LDA+SOC gives Se-site P in trigonal PtSeTe (No. 156) (dopant: P, 25%) a density of states within about 0.4 eV of the Fermi level of 0.305 states/eV per atom.
GGA-PBEsol gives Pd-site Cd in rhombohedral PdNi (No. 166) (dopant: Cd, 25%) a density of states within about 0.4 eV of the Fermi level of 1.357 states/eV per atom, a spin polarisation near the Fermi level of -55.22 %, a net spin moment of the cell of 3.384 μB and a largest spin moment on one atom of 0.835 μB.
GGA-PBE predicts that Sc-site Zr in orthorhombic ScS (No. 71) (doped with 6.25% zirconium and biaxially strained by -0.75% in the (110) plane) has a density of states within about 0.4 eV of the Fermi level of 0.513 states/eV per atom.
rev-vdW-DF2 gives a neutral Ge self-interstitial in orthorhombic Si₂CGe (No. 25) (32-site supercell) a density of states within about 0.4 eV of the Fermi level of 0.153 states/eV per atom.
r2SCAN meta-GGA gives a neutral Se vacancy defect in monoclinic Cu₃Se₂ (No. 8) (30-site supercell) (remark: doubtful) a density of states within about 0.4 eV of the Fermi level of 0.436 states/eV per atom.
GGA-PBEsol gives Co2Al3 (C2/m) a density of states within about 0.4 eV of the Fermi level of 0.543 states/eV per atom.
GGA-PBEsol gives Li-site Mg in hexagonal Li₂CuP (No. 194) (sublattice concentration 1/16) a density of states within about 0.4 eV of the Fermi level of 0.086 states/eV per atom.
GGA-PBE predicts that tetragonal LiMnAs (No. 129) has a density of states within about 0.4 eV of the Fermi level of 0.135 states/eV per atom and a largest spin moment on one atom of 3.733 μB. Measurements on it find an ordered moment of 3.72 μB (tetragonal, antiferromagnetic, for Mn, 1.6 K, neutron powder diffraction).
r2SCAN meta-GGA gives Pb substituting for Al (site 2 of 2) in Al3In (I4/mmm) (1 in 24) a density of states within about 0.4 eV of the Fermi level of 0.407 states/eV per atom.
GGA-PBE predicts that orthorhombic CoNi₃Si₈ (No. 65) has a density of states within about 0.4 eV of the Fermi level of 0.219 states/eV per atom.
GGA-PBE gives tetragonal SrLaCuBO₅ (No. 100) a density of states within about 0.4 eV of the Fermi level of 0.101 states/eV per atom.
rSCAN gives Li3Cd3Ag6Sn4 (Cm) a density of states within about 0.4 eV of the Fermi level of 0.230 states/eV per atom.
GGA-PBEsol predicts that Ti-site Ag in tetragonal TiNbRu₂ (No. 123) (doped with 25% silver and biaxially strained by +1% in the (001) plane) (remark: doubtful) has a density of states within about 0.4 eV of the Fermi level of 0.499 states/eV per atom.
GGA-PBE predicts that trigonal CoCu (No. 164) has a density of states within about 0.4 eV of the Fermi level of 0.766 states/eV per atom, a spin polarisation near the Fermi level of -56.30 % and a largest spin moment on one atom of 1.739 μB.
GGA-PBE gives a neutral Ni vacancy defect in rock-salt NiO (32-site supercell) (remark: doubtful) a density of states within about 0.4 eV of the Fermi level of 0.928 states/eV per atom, a net spin moment of the cell of 0.088 μB, a largest spin moment on one atom of 0.118 μB and a spin polarisation near the Fermi level of -5.46 %.
GGA-PBE gives orthorhombic Zr₄CN (No. 65) a density of states within about 0.4 eV of the Fermi level of 0.592 states/eV per atom.